First-principles data

Task: estimate the DFT (r2SCAN) result for NaAgTe (space group Pnma).
Answer: crystallographic density D$_{x}$ 5.67 g/cm3, energy above the lowest-energy combination of other phases -39 meV atom⁻¹ and crystal binding energy relative to isolated atoms 2.73 eV/atom

Q: What does DFT (r2SCAN) give for SrGa$_{2}$Bi$_{2}$ (space group P6$_{3}$/mmc, No. 194)?
A: The E$_{f}$ is -0.42 eV/atom.

Task: estimate the DFT (PBE) result for Mg$_{4}$PdO$_{5}$ (space group C2/m, No. 12).
Answer: atomic volume 10.1 A^3/atom

Q: What does DFT (r2SCAN) give for Al2CrV2O11 (space group Cm) (element: Li)?
A: The mean binding energy of Li in the voids is 3.35 eV per atom, the mean voltage on filling with Li is 3.35 V, the swelling on filling with Li is -4.6 %, the energy above rivals once filled with Li is 58 meV per atom and the mean voltage of filling it with Li is 3.35 V.

Q: What does DFT (r2SCAN) give for lanthanum sulphate (space group C222, No. 21)?
A: The crystallographic density D$_{x}$ is 3.31 g/cm3, the energy above the lowest-energy combination of other phases is 58 meV atom⁻¹ and the crystal binding energy relative to isolated atoms is 5.27 eV/atom.
Experiment gives La2(SO4)3 (orthorhombic) a density of 3.6 g/cm³.

Q: What does vdW-DF-cx give for Sm$_{2}$(OH)$_{3}$F$_{3}$ (space group P$\bar{6}$, No. 174) (remark: 4f moments left out)?
A: The net spin moment is 0.00 μ_B/atom.

Task: estimate the r2SCAN+rVV10 result for Co3(AsO4)2 (space group R-3m).
Answer: crystallographic density D$_{x}$ 5.48 g/cm3, energy above the lowest-energy combination of other phases 63 meV atom⁻¹ and crystal binding energy relative to isolated atoms 4.69 eV/atom
Experiment gives Co3(AsO4)2 (P21/c) a density of 5.2 g/cm³ (single crystal, X-ray density, X-ray diffraction).

Task: estimate the DFT (r2SCAN) result for Li4Pt2PbSi (space group I-42d) (no spin).
Answer: calculated band gap 0.00 eV

Q: What does DFT (r2SCAN) give for FeRuZnSi (space group I$\bar{4}$m2, No. 119)?
A: The largest atom-resolved magnetic moment is 2.51 μ_B, the μ$_{0M}$ is 0.00 T, the spin polarization ratio at the Fermi energy (absolute value) is 0.0 % and the FM stabilisation energy against the most favourable competing order is -103.1 meV per magnetic atom.

Task: estimate the DFT (r2SCAN) result for KFe$_{3}$GeO$_{7}$ (space group P3, No. 143).
Answer: crystallographic density D$_{x}$ 4.17 g/cm3 and crystal binding energy relative to isolated atoms 5.00 eV/atom

Task: estimate the DFT (r2SCAN) result for TiCrBe$_{4}$ (space group P$\bar{3}$m1, No. 164).
Answer: net spin moment 0.00 μ_B/atom

Task: estimate the DFT (r2SCAN) result for Li2SiAs2 (space group Ibam).
Answer: E$_{f}$ -0.49 eV/atom

Q: What does DFT (r2SCAN) give for beryllium molybdate (space group F$\bar{4}$3m, No. 216)?
A: The crystallographic density D$_{x}$ is 2.38 g/cm3, the energy above the lowest-energy combination of other phases is 13 meV atom⁻¹ and the crystal binding energy relative to isolated atoms is 5.82 eV/atom.

Task: estimate the DFT (PBEsol) result for ZrH (space group Pm-3).
Answer: atomic volume 12.0 A^3/atom
Measurements on ZrH (P42/mmc) find a volume of 13.01 Å³/atom (diffraction).

Q: What does DFT (r2SCAN) give for Ba$_{2}$AgBi (space group Fm$\bar{3}$m, No. 225)?
A: The calculated band gap is 0.31 eV.

Q: What does DFT (r2SCAN) give for lithium metagermanate (space group P$\bar{1}$, No. 2)?
A: The crystallographic density D$_{x}$ is 3.41 g/cm3 and the crystal binding energy relative to isolated atoms is 4.70 eV/atom.
When Li2GeO3 (orthorhombic, Cmc21) is measured, the density is 3.53 g/cm³.

Task: estimate the DFT (r2SCAN) result for Ti$_{4}$C$_{3}$S (space group P6$_{3}$/mmc, No. 194).
Answer: net spin moment 0.00 μ_B/atom

Task: estimate the PBEsol, Reuss's bound at 300 K result for HgZnTe2 (space group I-42d).
Answer: Reuss lower bound on the bulk modulus at T = 300 K from GGA-PBEsol 44.5 GPa

Q: What does DFT (r2SCAN) give for Ce$_{3}$Co$_{2}$Pd$_{2}$P$_{4}$ (space group Immm, No. 71)?
A: The largest atom-resolved magnetic moment is 1.13 μ_B, the μ$_{0M}$ is 0.08 T and the spin polarization ratio at the Fermi energy (absolute value) is 28 %.

Q: What does DFT (r2SCAN) give for CaCrSiO$_{5}$ (space group C2/c, No. 15)?
A: The incompressibility is 145 GPa.

Task: estimate the DFT (r2SCAN) result for YAuIn (space group P-62m) (no spin).
Answer: crystallographic density D$_{x}$ 9.74 g/cm3, crystal binding energy relative to isolated atoms 4.18 eV/atom and density of states at the Fermi energy 0.34 per eV per atom

Task: estimate the DFT (r2SCAN) result for Mg3Ni2Al (space group Fd-3m).
Answer: crystallographic density D$_{x}$ 3.87 g/cm3, energy above the lowest-energy combination of other phases -32 meV atom⁻¹, crystal binding energy relative to isolated atoms 3.32 eV/atom and density of states at the Fermi energy 0.43 per eV per atom

Task: estimate the DFT (r2SCAN) result for Ba$_{3}$Sc$_{2}$O$_{5}$Cl$_{2}$ (space group I4/mmm, No. 139).
Answer: E$_{f}$ -3.37 eV/atom

Task: estimate the spin-polarised G0W0 from HSE06 (with PBE+U's spin-orbit coupling added) result for NaLiMnO$_{2}$ (space group P$\bar{4}$m2, No. 115) (start: HSE06).
Answer: fundamental gap from one-shot GW on top of HSE06 including spin–orbit effects 3.17 eV, energy separation between spin-up and spin-down conduction band minima from one-shot GW on HSE06 with spin-orbit interaction 0.00 eV and energy of the lowest unoccupied d state above the CBM (G0W0 on HSE06, with SOC) 3.20 eV